| Crystal | Space group | Case | Method | Result | experimental value |
|---|---|---|---|---|---|
| ScAg<sub>2</sub>InS<sub>4</sub> | #10 | - | HSE06 hybrid DFT | volume 23.8 Å³/atom | - |
| WAl2 | P6422 | - | WC | density of states within about 0.2 eV of the Fermi level 0.745 states/eV per atom | - |
| Mn<sub>2</sub>Fe<sub>3</sub>Ga<sub>4</sub> | #164 | at 12 gigapascals | HSE06 hybrid DFT | computed band gap 0.00 eV | - |
| SnS | #11 | - | r2SCAN+rVV10 | shear modulus (Hill average) 20.58 GPa; Young's modulus (Hill average) 51.14 GPa; Poisson's ratio (Hill average) 0.242 | SnS (Pnma): shear modulus = 23.1 GPa (at room temperature, from the speeds of sound, on a sintered polycrystal), Young's modulus = 39.6 GPa (ultrasonic pulse echo), Poisson's ratio = 0.37 (ultrasonic pulse echo) |